Computed values

At the PBEsol level, the (100) surface of Ga2NP (Pmn21) (slab thickness = 7.0 Å) shows a conduction band minimum below the vacuum level of 3.72 eV.
At the WC level, the (010) surface of Ge2BiSbTe5 (Cm) (slab thickness = 12.1 Å) (remark: doubtful: it includes the strain energy of another functional's geometry) shows a surface energy γ of 0.26 J/m2.
According to BLYP, the (010) surface of ordered Sc0.5Al0.5N (C2/m) (slab thickness = 7.6 Å) (remark: doubtful: it includes the strain energy of another functional's geometry) has a surface energy γ of 2.53 J/m2.
According to AM05, Au6AsPS6 (R3) has a computed electronic band gap of 1.51 eV.
According to PBEsol, F substituting for O (3-fold site) in polar orthorhombic ZrO2 (1 in every 16 substituted) has a computed largest eigenvalue gap in the neighborhood of the Fermi level of 3.737 eV and a computed energy of the lowest unoccupied state relative to the highest occupied state of 0.000 eV. As measured, undoped ZrO2 (phase not stated) has a band gap of 6.0 eV (298 K).
At the PBE level, FeB-type TiSi (Pnma) shows a unit-cell parameter a of 6.538 Å, a b of 3.651 Å, a cell length c of 5.010 Å, a mass per unit volume of 4.219 g cm⁻³, an average nearest-neighbor distance ⟨dNN⟩ of 2.489 Å and a minimum interatomic distance of 2.410 Å. Experiment gives it a = 6.55, b = 3.64, c = 4.99 Å (published cell of synthetic TiSi, on the paper's own axes) and a density of 4.21 g/cm³ (X-ray).
At the SevenNet-l3i5 (machine-learned potential) level, B6AsP2Sb3 (P31m) shows a Voigt–Reuss–Hill shear modulus of 75.12 GPa, a Young's modulus E in the Hill approximation of 191.1 GPa, a highest Γ-point phonon frequency of the simulation cell of 785.4 cm-1, a mixing energy relative to B2PSb and B2AsSb in the P3m1 structure of -7.417 meV atom⁻¹, a VRH Poisson's ratio of 0.272 and a Vickers hardness (empirical model) of 11.34 GPa.
According to SevenNet-0 (machine-learned potential), a neutral C interstitial defect in cubic Laves phase SrRh2 (Sr-rich environment, 24 atoms per supercell) has an E_form of -0.57 eV.
According to r2SCAN, a neutral Mg-on-Sn antisite in MgSnN2 (R3m) (28-atom cell) has a total magnetization of the cell of 2 μB.
At the r2SCAN level, HfSn2Se6 (C2/m) shows a computed largest eigenvalue gap in the neighborhood of the Fermi level of 0.320 eV and a computed energy of the lowest unoccupied state relative to the highest occupied state of 0.320 eV.
At the r2SCAN level, MgInAlO4 (Imma) shows a unit-cell parameter a of 5.919 Å, a b of 6.128 Å and a cell length c of 8.599 Å.
According to PBEsol, Pd2PtCo3O6 (C2/m) has a DOS within ~0.4 eV of EF of 0.297 states/eV per atom and a mixing energy relative to PdCoO2 and PtCoO2 in the R-3m structure of 2.225 meV atom⁻¹.